Computed values

Ge$_2$STe in Cm, (010) face, 10.0 Å thick by DFT-HSE06 → computed band gap 0.89 eV
Al$_2$InGa$_2$P$_3$As$_2$ in Cm, (010) face, 6.0 Å thick by DFT-PBE → EA 4.82 eV
beta-brass (CuZn) in Pm-3m, Mg substituting for Zn, 1 in 16 by DFT-r2SCAN → electronic DOS in a window of about ±0.4 eV centered on the Fermi energy 0.245 states/eV per atom
La$_3$LuN$_4$ in Pm-3m by PET-OMat-S+D3(BJ) (machine-learned potential) → B$_0$ 135 GPa
KI in Pm-3m, (110) face, 6.1 Å thick by DFT-PBE → computed min. direct gap 3.134 eV [measured: bulk KI (rocksalt, Fm-3m): band gap 6.0 eV]
KO$_3$Br in R3m by r2SCAN+D3(BJ)-ATM → electron effective mass 0.65 m0
orthorhombic MgSiO$_3$ perovskite, (100) face, 4.9 Å thick by DFT-PBEsol → ionization energy 5.99 eV
MgZnO2 in P3m1, (11-20) surface, 9.9 Å film by HSE06@PBE → computed min. direct gap 3.752 eV [measured: MgZnO2 (alloy, P63mc): band gap 4.5 eV (film)]
SrLi in Pm-3m by DFT-PBE (remark: doubtful: it includes the strain energy of another functional's geometry) → mixing energy relative to Sr and Li in the Im-3m structure -27.85 meV/atom
chalcopyrite CuInS$_2$, (110) face, 9.9 Å thick by DFT-PBEsol → EA 4.42 eV [measured: CuInS2 (chalcopyrite, I-42d): electron affinity 4.04 eV]
Hf$_3$C$_2$N in I4/mmm, (001) face, 20.6 Å thick by DFT-PBEsol → vacuum work function 3.42 eV
TiIrO$_4$ in Cmmm by SevenNet-l3i5 (machine-learned potential) → B$_0$ 233 GPa
Co2Zn11 in I-43m, neutral Co-on-Zn antisite (site 1 of 3), 26-atom cell by DFT-PBEsol → average outward displacement of the defect's nearest neighbors -0.059 Å, maximum host-atom displacement 0.137 Å
Ag$_3$Al$_4$ in R3m, (11-20) face, 7.3 Å thick by DFT-PBE → electronic DOS in a window of about ±0.2 eV centered on the Fermi energy 0.363 states/eV per atom
SnO in Pmn21, sheet, 2 layers by PBE+D3 → cleaving energy 0.39 J m-2
hexagonal La$_2$O$_2$S in P-3m1, (11-20) face, 10.2 Å thick by DFT-r2SCAN (remark: doubtful: it includes the strain energy of another functional's geometry) → surface energy 1.00 J m-2
Os in P6$_3$/mmc, Ir at a substitutional site, substitution level 1/36 by RPBE → electronic DOS in a window of about ±0.4 eV centered on the Fermi energy 0.612 states/eV per atom
Al, (110) face, 5.7 Å thick by DFT-r2SCAN (remark: doubtful: it includes the strain energy of another functional's geometry) → surface energy 0.98 J m-2 [measured: Al (Fm-3m): mean surface energy 0.98 J/m² (crystal-vapor)]
HfZr3O8 in Immm, (001) surface, 6.9 Å film by AM05 → EA 3.61 eV
LaScO$_3$ in R-3c by LAK → electron effective mass 1.23 m0
HfMoSi in Pnma, (010) face, 5.2 Å thick by DFT-PBEsol → surface energy 2.89 J m-2
In$_2$GaSb$_2$As in Imm2 by DFT-PBEsol → lattice parameter a 4.403 Å, b lattice parameter 13.27 Å, unit-cell edge length c 6.223 Å, calculated density 5.644 g cm⁻³, mean nearest-neighbour distance 2.610 Å, shortest interatomic contact 2.551 Å
Nb2As3P in Cm by DFT-PBEsol → formation energy -0.63 eV atom⁻¹
BiSb$_3$Se$_4$Te$_2$ in Pm by PBE+D3(BJ) → formation energy -0.22 eV atom⁻¹